β-Sn3N4(0001) surface, 5.2 Å thin film / HSE06@PBE / calculated minimum direct band gap 1.190 eV; vs measured: bulk Sn3N4 (γ, spinel, Fd-3m): band gap 1.55 eV
monoclinic ordered In0.6Al0.4P0.6As0.4 (space group No. 8) / HSE06@PBE / calculated minimum direct band gap 1.682 eV
anatase-type ZrO2 (space group No. 141) / HSE06@PBE / calculated minimum direct band gap 6.086 eV; vs measured: ZrO2 (monoclinic, P21/c): smallest direct gap 5.3 eV (electron energy loss spectroscopy)
monoclinic ordered Mg0.5Zn0.5O(010) surface (space group No. 8), 6.6 Å thin film / HSE06@PBE / calculated minimum direct band gap 3.805 eV; vs measured: Mg0.5Zn0.5O (alloy, P63mc): band gap 4.5 eV (film)
rhombohedral ordered Mg0.4Hg0.2Zn0.4Te(11-20) surface (space group No. 160), 4.5 Å thin film / PBE / calculated minimum direct band gap 2.125 eV
ferruccite (NaBF4), (001)-oriented surface, 13.7 Å thin film / PBE / calculated minimum direct band gap 8.222 eV
orthorhombic CuGaO2(100) surface (space group No. 33), 8.0 Å thin film / BLYP / calculated minimum direct band gap 0.595 eV; vs measured: bulk CuGaO2 (Pna21): band gap 1.47 eV (powder, diffuse reflectance absorption edge)
monoclinic In3AlGa2S3Se3 (space group No. 8) / PBEsol+D3 / calculated minimum direct band gap 0.772 eV
monoclinic ordered In0.75Ga0.25Se (space group No. 11), 2D form, 2L / PBE+D3(BJ) / calculated minimum direct band gap 1.159 eV
tetragonal LiBeAs(100) surface (space group No. 129), 14.9 Å thin film / HSE06 / calculated minimum direct band gap 2.221 eV
orthorhombic ordered CdSe0.5Te0.5(100) surface (space group No. 31), 4.4 Å thin film / PBE0@PBE / calculated minimum direct band gap 3.646 eV
SnBiSbTe4 (space group R3m) / HSE03 / calculated minimum direct band gap 0.392 eV
orthorhombic tridymite (SiO2) (space group No. 20) / HSE06@PBE / calculated minimum direct band gap 7.355 eV; vs measured: SiO2 (P42/mnm): optical gap 8.75 eV (single crystal, 290 K, optical absorption threshold)
monoclinic AgAsO2 (space group No. 5) / PBE0@PBE / calculated minimum direct band gap 4.613 eV
trigonal ordered GaP0.5As0.5(11-20) surface (space group No. 156), 5.9 Å thin film / HSE06@PBE / calculated minimum direct band gap 2.097 eV; vs measured: GaP0.5As0.5 (alloy, F-43m): smallest direct gap 2.04 eV (polycrystal, 1e+17 carriers per cm³, 300 K, electroreflectance)
CuPt-ordered InAlP2 (space group R3m), (11-20) surface, 8.0 Å film / PBE0@PBE / calculated minimum direct band gap 3.123 eV; vs measured: Al0.5In0.5P (alloy, F-43m): smallest direct gap 2.69 eV (film, 5 K)